Simulation summary

Crystal; Symmetry; System; Functional; Remark; Result; experiment
InP₂Se₆Tl; P1̄; -; vdW-DF2; -; E_form -0.24 eV/atom; -
BIn₂O₁₂P₃; P6₃/m; -; rVV10; -; "unit cell dimension a 8.244 Å; c 7.858 Å"; a = 8.17, c = 7.737 Å (293 K, diffraction)
BaTm2ZnO5; Pnma; -; HSE06; -; εs 19.0; static permittivity 16.1 (at 9.9 GHz)
RDP (H₂O₄PRb); I4̄2d; -; r2SCAN+D3; -; E_form -1.98 eV/atom; formation enthalpy -1569.7 kJ/mol (298 K)
Th3P4-type Nd₃Te₄; -; -; HSE06+D3; -; volume 28.8 Å^3/atom; volume 29.95 Å³/atom (diffraction)
B₃Ba₆BiS₁₂; P2₁/c; -; PBE0; -; E_form -1.57 eV/atom; -
halite (ClNa); -; -; r2SCAN+D4; -; "longitudinal sound velocity 4.82 km/s; transverse speed of sound 2.81 km/s; TD 329 K"; longitudinal speed of sound 4.6 km/s (halite), transverse speed of sound 2.605 km/s (rock salt, 295 K, Hill average of measured single-crystal constants, ultrasonic pulse), Debye temperature 321 K (0 K)
B20 AlPt; P2₁3; -; LAK; -; volume 14.8 Å^3/atom; -
sapphire (Al₂O₃); -; -; BEEF-vdW; -; "elastic tensor component C33 457 GPa; elastic tensor component C44 129 GPa; elastic tensor component C66 152 GPa"; C33 498.1 GPa (single crystal, 300 K), C44 147.4 GPa (sapphire, single crystal, 298 K, resonance), C66 170.5 GPa (corundum, single crystal)
A15 GaV₃; Pm3̄n; -; vdW-DF2; -; total magnetic moment per atom 0.00 Bohr magnetons per atom; -
3R-Cl₂Zr; -; -; PBEsol; -; c 20.642 Å; a = 3.382, c = 19.38 Å (diffraction)
CSTi₂; P6₃/mmc; -; RPBE; -; E_form -1.18 eV/atom; -
hexagonal InO₃Y; P6₃cm; -; BLYP; -; εs 14.6; static permittivity 10 (295 K, impedance spectroscopy)
NiSO4·H2O; C2/c; -; HSE06; -; incompressibility 64 GPa; bulk modulus 63.4 GPa (single crystal, single-crystal XRD in a diamond-anvil cell to 2.3 GPa)
BiGeRbS₄; P2₁/c; -; HSE06+D3; -; "unit cell dimension a 6.481 Å; lattice parameter b 6.678 Å; c 17.605 Å; β 108.70 deg"; -
CoTiO3; R-3; -; r2SCAN+D3; -; volume 10.1 Å^3/atom; volume 10.31 Å³/atom (diffraction)
B1 HoN; -; on the r2SCAN structure; r2SCAN+U, with Ho³⁺ and U = 5 eV; -; calculated energy band gap 0.00 eV; HoN (Fm-3m): smallest direct gap 1.48 eV (film, optical spectroscopy)
B₂BaCuO₅; C2; -; PBE0; -; calculated energy band gap 4.66 eV; -
ilmenite (FeO₃Ti); -; on the r2SCAN+U structure; G0W0@HSE06; -; calculated min. direct gap 2.56 eV; -
demicheleite-(Br) (BiBrS); -; -; LDA; -; "unit cell dimension a 7.982 Å; lattice parameter b 3.998 Å; c 9.568 Å"; a = 8.02, b = 4.01, c = 9.7 Å (diffraction, on the paper's own axes)
EuLiPSe₄; Ama2; on the r2SCAN+rVV10 structure; HISS; -; calculated energy band gap 1.94 eV; band gap 2.0 eV
A15 Nb₃Pb; -; -; HSE06+D3; -; unit cell dimension a 5.240 Å; a = 5.27 Å (diffraction)
MgIn2S4; Imma; -; vdW-DF3-opt2; -; incompressibility 70 GPa; -
KTP-type O₅PTiTl; -; -; r2SCAN+D3; D3 may have made this false; "unit cell dimension a 12.956 Å; lattice parameter b 6.500 Å; c 10.528 Å"; a = 12.906, b = 6.468, c = 10.519 Å (293 K, diffraction, on the paper's own axes)